First-principles data

Compound; Space group; Case; Method; Remark; Result; experiment
Ti2PdCu2; Immm; -; r2SCAN; -; "shear modulus 52 GPa; Young's modulus 139 GPa"; -
ordered Mg0.2Zn0.8O; P3m1; -; HSE06; -; calculated band gap 2.73 eV; Mg0.2Zn0.8O (wurtzite, P63mc): band gap 3.58 eV (film, 300 K, UV-Vis transmittance and reflectance)
Ca5MgO6; C2/m; -; r2SCAN; -; formation energy -3.12 eV/atom; -
Ta6Mo5Fe; Immm; -; r2SCAN; -; "density 13.77 g/cm³; energy above competing phases 25 meV/atom; cohesive energy 6.87 eV/atom; states at Fermi level 0.56 per eV per atom"; -
half-Heusler LiCdP; F-43m; -; r2SCAN; -; formation energy -0.57 eV/atom; -
ordered In0.125Ga0.875Sb; F-43m; S interstitial (S_i); the study of a defect (r2SCAN+rVV10, against HSE06's band edges); -; "defect's formation energy in mid-gap, under the growth that favours it 2.13 eV; interstitial's formation energy in mid-gap, from its element 1.00 eV"; -
ordered Sb2Se1.5S1.5; Pmc2_1; Br interstitial (Br_i); r2SCAN+rVV10, against HSE06's band edges; -; "defect's donor level, below the conduction-band bottom 0.53 eV; defect's acceptor level, above the valence-band top 0.96 eV; defect's deepest level, from the nearer band edge 0.53 eV"; -
(100) TiVC surface; I-42d; -; PBEsol; -; surface energy 2.94 J/m2; -
KAg7B24O40; P1; -; r2SCANh; -; net magnetic moment 0.00 μB/atom; -
Mg3Au6In; P21/m; -; r2SCAN; -; formation energy -0.44 eV/atom; -
Sr2CuSi; Amm2; -; r2SCAN; -; net magnetic moment 0.12 μB/atom; -
LiCuZrTe3; Pnma; -; r2SCAN; -; calculated band gap 0.44 eV; -
beta-Sr2SiO4; P21/c; -; a learned potential, quasi-harmonic to first order, on a structure that the potential relaxed and DFT didn't; -; "mean linear thermal expansion at 300 K by a learned potential 10.0 10⁻⁶/K; mean linear thermal expansion from 300 to 1000 K by a learned potential 11.2 10⁻⁶/K; mean Grüneisen parameter at 300 K by a learned potential 1.24; thermal pressure coefficient at 300 K by a learned potential 2.77 MPa/K"; -
Li2Mg3Si2; R-3m; -; r2SCAN+rVV10; -; formation energy -0.20 eV/atom; -
orthorhombic perovskite SrNbO3; -; -; r2SCAN; -; "density 5.80 g/cm³; energy above competing phases -1 meV/atom; cohesive energy 6.45 eV/atom; states at Fermi level 0.26 per eV per atom"; -
(201) tetragonal NiZn surface; -; no spin; r2SCAN; -; surface energy 1.92 J/m2; -
Ta2PtTe7; C2/m; -; r2SCAN+D4; -; "density 8.57 g/cm³; energy above competing phases 8 meV/atom; states at Fermi level 0.15 per eV per atom"; -
CaCu4Al2; I4/mmm; -; r2SCAN; -; volume 14.9 Å³/atom; -
VAl; Cmmm; no spin; r2SCAN; -; volume 14.0 Å³/atom; -
Mg14ZrCd; P-6m2; -; r2SCAN; -; net magnetic moment 0.00 μB/atom; -
Pr5Bi4Te; I4/m; -; r2SCAN; -; formation energy -1.34 eV/atom; -
Rb2CO3; P21/c; -; r2SCAN+rVV10; -; "shear modulus 13 GPa; Young's modulus 34 GPa"; -
SrCrF4; I4/mcm; -; HSE06 (on a learned potential's structures, which DFT didn't relax again where its forces were small, with any size correction from that potential's own relaxations, and in HSE06's lattice); here with no correction for the supercell's size; migration barrier for F by vacancies along the easiest path, by HSE06 0.209 eV; -
HgAu2SiSe2S2; C2; -; r2SCAN; -; volume 25.8 Å³/atom; -
Ag6SnO4(SO4); I41/amd; neutral Ag vacancy; r2SCAN; -; change of the net moment by a vacancy 0.00 μB; -
Mg6SeS5; C2/m; start: r²SCAN; G₀W₀@r2SCAN; -; "least direct gap by G0W0 from r2SCAN 4.61 eV; excess of the least direct gap over the band gap by G0W0 from r2SCAN 0.08 eV"; -
(01-15) Li8Pb3 surface; R-3m; -; r2SCAN; -; surface energy 0.65 J/m2; -
(010) YReB4 surface; Pbam; -; r2SCAN+rVV10; -; work function 4.25 eV; -
antifluorite K2O; -; -; r2SCAN; -; "density 2.43 g/cm³; energy above competing phases -194 meV/atom; cohesive energy 2.68 eV/atom"; density 2.32 g/cm³ (cubic, 298 K), cohesive energy 2.73 eV per atom (atomization enthalpy at 298 K, from measured heats, thermochemical cycle)
CdSbAs; P3m1; -; r2SCAN+rVV10; -; net magnetic moment 0.00 μB/atom; -
Pd2AuBi; P4/mmm; (111) surface; r2SCAN+rVV10; -; work function 4.56 eV; -
NaGeSbO5; C2/c; -; r2SCAN; -; calculated band gap 3.03 eV; -